Computed values

## Bi4SSeTe4 [Cm, #8]
PET-MAD-S 1.6+D3(BJ) (machine-learned potential) results
B0: 33 GPa

## C16H11N3 [P-1, #2], at 2 gigapascals
r2SCAN meta-GGA results
remark: doubtful
electron band mass: 5.06 m_e

## tin tungsten nitride (Sn3WN6) [Cmc2_1, #36]
DFT (PBEsol) results
electron band mass: 0.29 m_e

## Cs2UO2Cl4 [C2/m, #12]
DFT (PBEsol) results
volume per atom: 28.6 Å^3/atom
experimental value: volume = 28.39 Å³/atom (20 K, diffraction)

## A15 V3Ir [Pm-3n, #223]
TASK results
remark: doubtful
density of states N(E) averaged over approximately EF ± 0.2 eV: 0.536 states/eV per atom

## TaPt3S3Se5 [P3m1, #156]
MS0 results
remark: doubtful: it includes the strain energy of another functional's geometry
ΔHf: -0.42 eV per atom

## GaBP2 [P3m1, #156], ε_biax = -1.6% in the (11-20) plane
PET-MAD-S 1.6 (machine-learned potential) results
volume per atom: 15.4 Å^3/atom

## SrSnN2O8 [C2/m, #12]
r²SCAN-L results
remark: doubtful
mh* (harmonic average over directions): 2.238 m_e

## Ti2SSe3 [Pm]
r²SCAN+rVV10 results
density of states N(E) averaged over approximately EF ± 0.2 eV: 0.189 states/eV per atom

## CaGeSe2 [Fd-3m, #227]
mBJ results
mh* (harmonic average over directions): 0.946 m_e

## CuAu-ordered InGaP2 [P-4m2], +2.4% biaxial strain in the (001) plane, other dimensions held
DFT (PBEsol) results
lowest ω_opt(Γ) (< 0 if imaginary): 83.00 cm⁻¹

## As4GeS8 [F-43m], at 1.5 GPa
rSCAN results
lowest photon energy hν with α ≥ 10 μm⁻¹: 1.873 eV
R at 589 nm: 38.35 %
n at 589 nm: 4.111
absorption index k at 589 nm: 0.743
n at 193 nm: 1.643
absorption index k at 193 nm: 2.184

## aluminum gallium oxide (AlGaO3) [C2/c, #15], ε_biax = -0.8% in the (001) plane
HSE06 hybrid DFT results
calculated VBM–CBM gap: 4.96 eV
experimental value: AlGaO3 (alloy, R-3c): band gap = 6.45 eV (film, XPS energy-loss onset)

## Ni8CuAu3 intermetallic [P-6m2, #187], at 3 gigapascals
DFT (PBEsol) results
remark: doubtful
net spin moment: 0.25 μB/atom

## lithium zinc scandium oxide (LiZn2ScO4) [I-42m, #121], at the lattice parameters of LiZn2GaO4
MACE-MPA-0 (machine-learned potential) results
G_Hill: 36.57 GPa
VRH Young's modulus: 100.2 GPa
elastic tensor component C11: 158.2 GPa
elastic tensor component C12: 116.0 GPa
elastic tensor component C13: 117.6 GPa
elastic tensor component C33: 141.7 GPa

## TeAsI [C2/m, #12]
evGW0@r²SCAN results
calculated minimum direct band gap: 1.526 eV

## indium gallium aluminum antimonide (InGaAlSb3) [Cm, #8], +3% [001] uniaxial strain, lateral dimensions fixed
GW (G0W0 from r²SCAN) results
calculated VBM–CBM gap: 0.86 eV

## Hf2N2Se [Immm, #71]
SevenNet-0+D3(BJ) (machine-learned potential) results
B0: 130 GPa

## α-N [Pa-3], at 1.5 GPa
HSE06+D3 results
remark: doubtful: the pseudopotential, basis or grid may have caused an error
electron band mass: 1.31 m_e

## U4Te3O4 [I4/mmm, #139], under uniaxial strain of +4.5% in the [001] direction
PBEsol+U results
net spin moment: 0.90 μB/atom

## TlGaSTe [P3m1], +2% biaxial strain in the (0001) plane
HSE06+D3(BJ) results
density of states N(E) averaged over approximately EF ± 0.2 eV: 0.041 states/eV per atom

## PbSb2O6-type NiSb2O6, at 3 gigapascals
HSE06 hybrid DFT results
largest on-site spin moment: 1.775 μB
experimental value: NiSb2O6 (P42/mnm) at ambient pressure: ordered moment = 1.6 μB (for Ni, 1.5 K, neutron powder diffraction)

## HgMg2S2Te [P3m1, #156], under uniaxial strain of +1% in the [0001] direction
HSE06 hybrid DFT results
volume per atom: 27.0 Å^3/atom

## C18H10Cl2O2S2 [P-1, #2]
TASK results
remark: doubtful
electron band mass: 6.40 m_e

## SbGa3P4 [P3m1, #156]
DFT (PBEsol) results
ΔHf: -0.13 eV per atom

## Sr6As3P [Cm, #8]
DFT (PBEsol) results
calculated VBM–CBM gap: 0.57 eV

## LaScP2 [R-3m]
r2SCAN meta-GGA results
ΔHf: -1.70 eV per atom

## Ca4AuCu3 intermetallic [Pmm2, #25]
PET-OMat-S (machine-learned potential) results
B0: 40 GPa

## TiNi2Pt intermetallic [P4/mmm, #123], +3% (001) biaxial strain, out-of-plane dimension fixed
DFT (PBEsol) results
Fermi velocity averaged over the Fermi surface: 1.778 10⁵ m/s
strain energy: 33.06 meV/atom
mean in-plane stress σ∥ (positive = tensile): 13.47 GPa

## HfO2 [Pbcn], +1.5% uniaxial strain along [001]
r2SCAN meta-GGA results
volume per atom: 12.2 Å^3/atom
experimental value: unstrained HfO2 (P21/c): volume = 11.53 Å³/atom (diffraction)

## zinc gallium tin antimonide (ZnGaSnSb3) [Imm2, #44]
PET-OMAD-S (machine-learned potential) results
ΔHf: -0.03 eV per atom

## calcium tin selenide (CaSn2Se3) [P-3m1, #164]
rSCAN results
lowest photon energy hν with α ≥ 10 μm⁻¹: 1.861 eV
R at 589 nm: 42.54 %
n at 589 nm: 4.583
absorption index k at 589 nm: 0.855
n at 193 nm: 1.000
absorption index k at 193 nm: 1.760